Compound & Space group & System & lab value & Method & Remark & Result \\
\hline
tetragonal barium titanate & No. 99 & (001)-plane biaxial strain: +1.5%, cell clamped out of plane & unstrained BaTiO3 (tetragonal, P4mm): band gap 3.3 eV & GW (G0W0@PBE) & - & calculated energy gap 3.25 eV \\
silver (Ag) & - & pressurized to 6 GPa & Ag (Fm-3m) at ambient pressure: volume 17.05 Å³/atom (293 K, diffraction) & PET-MAD-S 1.6 (machine-learned potential) & - & volume 16.4 Å3/atom \\
TaNbO5 & Pmm2 & - & - & DFT-PBE & - & calculated Eg^dir 2.350 eV \\
Ta6NbC7 & No. 71 & +2% (010) biaxial strain & - & PET-OMat-S (machine-learned potential) & - & volume 11.6 Å3/atom \\
Ni3AuIn2 & No. 164 & - & - & MACE-MPA-0 (machine-learned potential) & - & elastic stiffness c44 31.65 GPa; ν (Hill average) 0.375; speed of sound (longitudinal, polycrystalline) 4.076 km s⁻¹; polycrystalline transverse sound velocity 1.821 km s⁻¹; Debye temperature ΘD from the average sound velocity 247.8 K \\
rocksalt lead sulfide & - & +1.5% (001) biaxial strain & unstrained PbS (rocksalt, Fm-3m): smallest direct gap 0.41 eV (300 K) & GW (G0W0@PBE) & - & calculated Eg^dir 0.888 eV \\
YAlO3 & R-3c & - & - & DFT-PBE & - & calculated Eg^dir 5.162 eV \\
CdZnSeTe & Pm & +1% biaxial strain in the (001) plane & - & PBEsol+D3 & - & directional harmonic mean hole mass ⟨1/mh*⟩⁻¹ 0.182 m_0 \\
Mn6RuPtC2 & No. 123 & - & - & revTPSS & doubtful & total magnetic moment per atom 0.84 μB per atom \\
GeBiSbTe4 & - & sheet & - & HSE06@PBE & doubtful & ionization potential 5.30 eV \\
HfTa2NbO8 & No. 44 & -0.8% (100) biaxial strain & - & MACE-MPA-0 (machine-learned potential) & - & volume 12.2 Å3/atom \\
Li2AuSn & F-43m & +2.4% biaxial strain in the (111) plane, other dimensions held & - & SevenNet-l3i5 (machine-learned potential) & - & strain-induced change in total energy 7.227 meV atom⁻¹; mean in-plane normal stress in the tension-positive convention 2.571 GPa \\
ScGaAl2O6 & No. 146 & +1.5% (0001) biaxial strain & - & CHGNet 0.3.0 (machine-learned potential) & - & volume 10.0 Å3/atom \\
CoPt3Sn4 & No. 160 & - & - & WC & - & density of states at the Fermi level 0.510 states/eV per atom \\
SnC7 & No. 215 & - & - & PBE+D3(BJ) & - & volume 8.0 Å3/atom \\
BaCaOSe & No. 123 & pressurized to 1.5 GPa & - & CHGNet 0.3.0 (machine-learned potential) & - & volume 24.8 Å3/atom \\
cubic potassium hexabromorhenate & - & - & - & DFT-PBE & not the ground state & max. atomic spin moment ms 1.935 μ_B \\
ordered Ti0.5Hf0.5Si0.5Ge0.5 & No. 47 & - & - & DFT-PBEsol & - & volume 16.4 Å3/atom \\
rhombohedral antimony & - & pressurized to 0.5 GPa & Sb (R-3m) at ambient pressure: volume 30.21 Å³/atom (299 K, diffraction) & DFT-PBEsol & - & volume 29.5 Å3/atom \\
Ba3SrTa2O9 & P-3m1 & +1.6% biaxial strain in the (11-20) plane & - & DFT-PBEsol & - & electron effective mass 0.65 m_0 \\
2H-WS2 & P63/mmc & - & - & DFT (LDA) & - & lowest Γ-point phonon frequency excluding acoustic modes (imaginary reported as negative) 33.56 cm-1 \\
NbRu2IrO8 & No. 44 & pressurized to 2.5 GPa & - & DFT-PBEsol & - & DOS within ~0.4 eV of EF 0.472 states/eV per atom \\
2H-zinc sulfide & - & - & a = 3.82, c = 6.238 Å (wurtzite), density 4.09 g/cm³ (wurtzite 2H, X-ray density) & DFT-PBEsol & - & lattice parameter a 3.783 Å; lattice constant c 6.211 Å; D_calc 4.203 g/cm^3; average nearest-neighbor distance ⟨dNN⟩ 2.320 Å \\
CeGa2 & No. 191 & - & formation enthalpy -213.3 kJ/mol (high-temperature direct synthesis calorimetry) & DFT-PBEsol & - & E_form -0.57 eV atom⁻¹ \\
Ge2Sb2S5 & Cm & - & - & DFT-r2SCAN & - & D_calc 4.222 g/cm^3; average nearest-neighbor distance ⟨dNN⟩ 2.485 Å; lattice parameter a 12.28 Å; lattice parameter b 5.477 Å; lattice constant c 8.613 Å; lattice angle β of the conventional cell 131.8 ° \\
NiAs-type chromium monotelluride & No. 194 & FM & CrTe (P63/mmc): saturation moment per atom 1.2 μB & DFT-r2SCAN & - & total magnetic moment per atom 1.97 μB per atom \\
NiCdCuAl & F-43m & - & - & MACE-MPA-0 (machine-learned potential) & without LO-TO splitting & ω_max(Γ) 258 cm-1 \\
KCo2In9 & No. 191 & pressurized to 2 GPa & - & DFT-r2SCAN & - & DOS within ~0.4 eV of EF 0.269 states/eV per atom \\
cubic perovskite BaRuO3 & Pm-3m & +0.75% shear strain between [110] and [001] & unstrained BaRuO3 (3C cubic perovskite, Pm-3m): saturation moment per atom 0.16 μB & DFT-PBEsol & - & total magnetic moment per atom 0.25 μB per atom \\
Ti4S3Se5 & P3m1 & - & - & DFT-r2SCAN & doubtful: it includes the strain energy of another functional's geometry & E_form -1.38 eV atom⁻¹ \\
tin diselenide (SnSe2) & No. 136 & - & SnSe2 (trigonal, P-3m1): density 6.01 g/cm³ & DFT-PBEsol & - & lattice parameter a 6.430 Å; lattice constant c 3.984 Å; D_calc 5.578 g/cm^3; average nearest-neighbor distance ⟨dNN⟩ 2.665 Å \\
tungsten ditelluride (WTe2) & - & 2D slab, in-plane uniaxial ε = -1.6%, ⊥ shortest lattice translation & - & RPBE & - & electron affinity χ 3.29 eV \\